Calculated properties

## tetragonal CsLaF$_4$ [P4/mmm]
r²SCANh results
magnetic moment: 0.00 μB/atom

## monoclinic BaGeBr$_4$ [P2$_1$]
hybrid DFT (HSE06) results
calculated bandgap energy: 4.03 eV

## monoclinic BaC$_2$O$_5$ (barium pyrocarbonate) [P2/c]
hybrid DFT (HSE06) results
calculated lowest direct bandgap: 6.69 eV

## MnSO4 [Pc]
DFT (PBE) results
formation enthalpy: -1.39 eV per atom
experiment: MnSO4 (Cmcm): formation enthalpy = -1064 kJ/mol (298 K)

## orthorhombic FeHfO$_3$ [Cmcm]
r²SCAN+U results
magnetic moment: 0.00 μB/atom

## orthorhombic Rb$_2$ZrO$_3$ (rubidium metazirconate) [Cmc2$_1$]
DFT (r2SCAN) results
V/N: 19.6 A^3/atom

## O3-type sodium ferrite
r²SCAN+U results
conduction-band-edge exchange splitting ΔE$_{ex}$: 0.00 eV

## BaPtH6 [R-3m]
DFT (r2SCAN) results
calculated bandgap energy: 3.37 eV

## orthorhombic ScPtGe [Pnma]
DFT (r2SCAN) results
density ρ: 9.97 g/cm3
energy relative to the most stable decomposition products: -98 meV/atom
cohesive energy: 5.68 eV per atom
electronic density of states at the Fermi level N(E$_F$): 0.37 per eV per atom

## hexagonal NaMnAs [P$\bar{6}$2m]
DFT (r2SCAN) results
V/N: 19.4 A^3/atom
experiment: NaMnAs (P4/nmm): volume = 20.87 Å³/atom (diffraction)

## wolframite-type ScNbO4 [P2/c]
r²SCANh results
formation enthalpy: -3.39 eV per atom

## tetragonal spinel CoV$_2$O$_4$
r²SCAN+U results
calculated lowest direct bandgap: 1.19 eV

## 1T-HfSe2 [P-3m1]
r²SCAN+D3 results
V/N: 25.2 A^3/atom

## cubic LuMg [Fd$\bar{3}$m]
DFT (r2SCAN) results
incompressibility: 43 GPa

## tetragonal NaTl$_2$Sb [P4/mmm]
DFT (r2SCAN) results
V/N: 28.3 A^3/atom

## YMn2Ge2 [I4/mmm]
DFT (r2SCAN) results
density ρ: 6.31 g/cm3
energy relative to the most stable decomposition products: -83 meV/atom
cohesive energy: 4.26 eV per atom
experiment: density = 6.63 g/cm³ (ThCr2Si2 type, powder, 293 K, from lattice constants, neutron diffraction)